Calculated properties

KBrF6 [R-3m] was studied in PBE0, where its volume equals 16 Å^3/atom.

Sr4MnO5 [C2/m] (element: Mn) was studied in PBEsol+U+V (U and V by linear response), where its PBEsol+U+V max. site moment equals 3.87 μB.

H6NaPd3 [#65] was studied in DFT-r2SCAN, where its crystal density equals 6.56 g/cm³, its energy relative to the most stable decomposition products equals 52 meV per atom, its E_coh per atom equals 2.87 eV atom⁻¹ and its N(E_F) equals 0.15 per eV per atom.

Within DFT-r2SCAN, Cs2MgSn [#63] is found to have a crystal density of 3.53 g/cm³, an energy relative to the most stable decomposition products of -27 meV per atom and an E_coh per atom of 1.83 eV atom⁻¹.

Within DFT-r2SCAN, Bi4MnN2Th3 [#129] is found to have a volume of 26 Å^3/atom.

Within r2SCAN+rVV10, CuFe2Se4Tl [#91] is found to have a largest altermagnetic splitting between spin-up and spin-down bands of 0.26 eV, an average altermagnetic (AM) splitting of opposite-spin bands of 0.049 eV and an energy by which the lowest altermagnetic ordering is favored over its best non-AM competitor of 0.4 meV per magnetic atom.

CoK2O3 [#63] was studied in r2SCAN+U, where its crystal density equals 2.85 g/cm³.

Within vdW-DF-cx, GeLiN [#156] is found to have a volume of 12 Å^3/atom.

Within DFT-r2SCAN, Mg3N3Sc [#194] is found to have a volume of 12 Å^3/atom.

O2RbYb [#166] was studied in DFT-r2SCAN, where its volume equals 16 Å^3/atom. In the lab, O2RbYb (R-3m) shows a volume of 16.15 Å³/atom (diffraction).

Within DFT-PBE, honeycomb-ordered Na3Ni2O6Sb is found to have a calculated direct band gap of 1.53 eV.

bismuth monotelluride [#164] was studied in r2SCAN+rVV10, where its crystal density equals 8.00 g/cm³, its energy relative to the most stable decomposition products equals 3 meV per atom, its E_coh per atom equals 2.75 eV atom⁻¹ and its N(E_F) equals 0.02 per eV per atom. When it is measured, the density is 8.16 g/cm³ (tsumoite, natural mineral, directly measured).

ordered Hf0.5Ti0.5F4 [#15] was studied in r2SCAN+rVV10, where its volume equals 12 Å^3/atom.

Within DFT-r2SCAN, LiIr2Ga4 [P4/mmm] is found to have a net magnetization of 0.0 μB per atom.

Within DFT-PBE, BBeNb [#187] is found to have a bulk modulus K of 228 GPa.

Within DFT-r2SCAN, CoGaMn3 [#198] is found to have a volume of 13 Å^3/atom.